DFT results

* post-perovskite MgGeO3, Mg-site Ga, 1 in 6: r2SCAN+rVV10 theoretical widest gap near the Fermi level 2.331 eV, theoretical gap between filled and empty levels 0.000 eV [expt.: undoped MgGeO3 (Pbca): optical gap 5.68 eV (polycrystal, 295 K, diffuse reflectance)]
* ScGa2AlN4 [P-4m2, No. 115], neutral Ga vacancy, 32-atom cell: r2SCAN (remark: doubtful: the cell, or its vacuum, may be too small for this result) mean outward shift of the defect site's first shell of neighbours 0.529 Å, largest shift of a host atom 0.882 Å
* Mn7Fe [Fm-3m]: PBEsol+DMFT largest lasting moment of a d shell in the paramagnet 0.586 μB, largest instantaneous moment of a d shell 2.103 μB
* Cs3Rb2CuSb2(11-20) slab [R-3m, No. 166], 12.5 Å film: WC electron affinity 1.83 eV